According to DFT (LDA), Rb2ScInI2Br4 (P-1) (remark: doubtful: it includes the strain energy of another functional's geometry) has a formation energy of -1.68 eV per atom.

At the DFT-HSE06 level, Rb4OBr2 (I4/mmm) shows a density of 3.292 g/cm³, a mean distance to the nearest neighbour of 2.941 Å, a lattice constant a of 5.481 Å, a lattice constant c of 17.38 Å and a mean distance from the Rb site to its first shell of neighbours of 2.720 Å. As measured, it has a = 5.444, c = 17.25 Å (diffraction).

At the rVV10 level, HfV3S3Se5 (Pm) (lattice fixed to that of HfPt3S3Se5) shows a net magnetic moment of 0.28 μB per atom.

At the DFT-PBEsol level, orthorhombic yttrium indium oxide shows a bulk modulus of 157 GPa.

At the DFT-PBEsol level, LaSeO3Cl (P21/m) shows a bulk modulus of 38 GPa.

According to PBEsol on HSE06 bands + spin-orbit coupling, rhombohedral aluminium carbide (biaxial ε∥ = -2%, (10-10) plane) has an electron mobility at 300 K (mean over directions) of 190.7 cm²/(V s), an electron mobility at 300 K (in the strained plane, on average) of 120.9 cm²/(V s), an electron mobility at 300 K (normal to the strained plane) of 330.1 cm²/(V s), a hole mobility at 300 K (mean over directions) of 57.88 cm²/(V s), a hole mobility at 300 K (in the strained plane, on average) of 78.79 cm²/(V s) and a hole mobility at 300 K (normal to the strained plane) of 16.04 cm²/(V s).

At the MACE-MPA-0 (machine-learned potential) level, Ru3Ga (I4/mmm) (remark: without LO-TO splitting) shows a highest zone-center phonon frequency of 155 cm⁻¹.

According to PET-OMat-S (machine-learned potential), WRu3Si2 (P4/mmm) has a bulk modulus of 265 GPa.

According to HISS, ScInGa2N4 (C2/m) (lattice fixed to that of ScInAl2N4) has a calculated smallest direct gap of 3.986 eV.

According to MACE-MPA-0 (machine-learned potential), BaLaPd6Au4 (Immm) has a bulk modulus of 102 GPa.

According to DFT-PBEsol, LiHf2Ti (P4/mmm) has a lowest optical phonon at the zone centre (negative if imaginary) of 79.87 cm⁻¹.

At the PET-OMAD-S (machine-learned potential) level, MgAg2SiSe2S2 (Pc) shows a volume of 22.6 Å³ per atom.

At the DFT-r2SCAN level, NaIF2 (P63/mmc) (remark: without LO-TO splitting) shows a highest zone-center phonon frequency of 470 cm⁻¹.

According to BEEF-vdW, Rh2ZnGa (P4/mmm) has a formation energy of -0.60 eV per atom.

At the PBEsol+DMFT level, TiBrCl2 (P1) shows a largest lasting moment of a d shell in the paramagnet of 0.983 μB and a largest instantaneous moment of a d shell of 1.427 μB.

At the DFT-r2SCAN level, Nb2O5 (niobia) (C2/m) (uniaxial strain ∥ [100]: +1.6%, transverse dimensions constant) shows a mean distance to the nearest neighbour of 1.855 Å, a shortest distance from O to its first shell of neighbours of 1.814 Å and a longest distance from O to its first shell of neighbours of 1.915 Å.

According to DFT-r2SCAN, RbNa2H3 (Immm) (+0.75% uniaxial strain along [001]) has a lowest optical phonon at the zone centre (negative if imaginary) of 75.32 cm⁻¹.

At the DFT-PBEsol level, K2GeSnBi2 (P3m1) shows an elastic constant C44 of 12.35 GPa, a Poisson's ratio (Hill average) of 0.267, a longitudinal speed of sound in a polycrystal of 2.709 km/s, a transverse speed of sound in a polycrystal of 1.529 km/s and an elastic Debye temperature of 153.9 K.

According to GW (G0W0@r²SCAN), HfZr2GeO8 (Cmm2) has a calculated smallest direct gap of 4.197 eV.

According to DFT (LDA), TiMoN (P4/mmm) has a density of states within about 0.2 eV of the Fermi level of 0.819 states/eV per atom and a mean Fermi velocity of 3.923 10⁵ m/s.

At the SevenNet-l3i5 (machine-learned potential) level, CaIr2SiGe (I4mm) (remark: without LO-TO splitting) shows a highest zone-center phonon frequency of 364 cm⁻¹.

According to DFT-PBEsol, Mg2Sc6CO (Fm-3m) has a formation energy of -0.84 eV per atom.

At the DFT-PBEsol level, CdGa3 (P4/mmm) (lattice fixed to that of MgGa3) shows a calculated band gap of 0.00 eV.

At the DFT-r2SCAN level, Zr3Ti3Ga2P (P-62m) shows a resistivity from phonons at 300 K (in the basal plane) of 80.66 μΩ cm, a resistivity from phonons at 300 K (along c) of 19.32 μΩ cm, an electron-phonon coupling constant λ of 0.219 and an electrons' mean free path at 300 K of 5.679 nm.